* MgMnBi2S4Cl2 (C2/m), neutral H interstitial, 30-atom cell, from the pure elements: r2SCAN meta-GGA (remark: not the ground state) ΔE_f 1.62 eV
* (101) GaCu₂La₂ surface (P4/mbm, No. 127), film thickness 3.5 Å: HSE06 hybrid DFT theoretical band gap E_g 0.00 eV
* (110) AlIn₅As₃Sb₃ surface (Amm2, No. 38), film thickness 8.2 Å: DFT-LDA (remark: doubtful: it includes the strain energy of another functional's geometry) specific surface energy 0.49 J/m^2
* β-cristobalite SiO2 (I-42d): WC bulk modulus B_0 28 GPa; vs experimental value: SiO2 (rutile type, P42/mnm): bulk modulus 306 GPa (single crystal, Brillouin scattering)
* Pt₄S₆SeTe (P3m1, No. 156), neutral S-site vacancy (V_S) (site 2 of 6), 36 atoms/cell: r2SCAN+D3(BJ) average outward displacement of the defect's nearest neighbors -0.018 angstrom, max. displacement of host atoms 0.119 angstrom
* GaIn₃Cu₄O₈ (P2/m, No. 10), substitutional S impurity at the O site (S_O) (site 3 of 4), substituted fraction x = 1/16: HSE06 hybrid DFT theoretical largest eigenvalue gap in the neighborhood of the Fermi level 1.777 eV, theoretical energy of the lowest unoccupied state relative to the highest occupied state 1.777 eV
* Sr₂ZnPBi (P-1, No. 2): r2SCAN meta-GGA a 4.498 angstrom, lattice parameter b 7.650 angstrom, lattice constant c 9.461 angstrom
* AcCsTe₂ (R-3m, No. 166): DFT (PBEsol) softest optical mode frequency at q = 0 (negative if unstable) 48.07 cm⁻¹
* Ba3AlO5 (I4/mcm), Rb substituting for Ba (10-fold site), 1 in 24: r2SCAN meta-GGA a 7.250 angstrom, lattice constant c 11.66 angstrom, mean distance between the dopant and its 10 nearest neighbours 3.133 angstrom, relative change in volume per atom 0.643 %
* (311) L12 AgPt₃ surface, film thickness 5.9 Å: r2SCAN+SOC electronic DOS in a window of about ±0.2 eV centered on the Fermi energy 1.071 states/eV per atom
* (110) HgPb₂F₆ surface (Immm, No. 71), film thickness 10.0 Å: HSE06 hybrid DFT mean nearest-neighbour distance 2.321 angstrom, film thickness t from the outermost nuclear positions 8.629 angstrom, separation of the closest pair of atoms 2.183 angstrom
* Ru₄Sc₃Si (P4/mmm, No. 123): r2SCAN meta-GGA electronic DOS in a window of about ±0.4 eV centered on the Fermi energy 0.682 states/eV per atom
* (010) SnZn₅Sc₆ surface (Cmmm, No. 65), film thickness 21.3 Å: mBEEF work function Φ 3.83 eV
* Hg₄Se₃S (Pm, No. 6): r2SCAN+D3(BJ) average distance between S and its 2 nearest neighbours 2.393 angstrom, average distance between Se and its 2 nearest neighbours 2.499 angstrom
* NiNbSi (P4/nmm, No. 129): r2SCAN meta-GGA E_form -0.73 eV/atom
* W3MoS5Te3 (P1), P substituting for S (site 4 of 5), 1 in 10: PET-MAD-S 1.6+D3(BJ) (machine-learned potential) ΔE_sub 1.01 eV